Ba3Sn2As4 (P21/c): theory against experiment

Volume
- expt.: 32.65 Å³/atom (diffraction)
- calculated, DFT-LDA: 31.55 Å³/atom
- calculated, PET-MAD-S 1.6+D3(BJ) (machine-learned potential): 32.73 Å³/atom
- calculated, r2SCAN+rVV10: 32.81 Å³/atom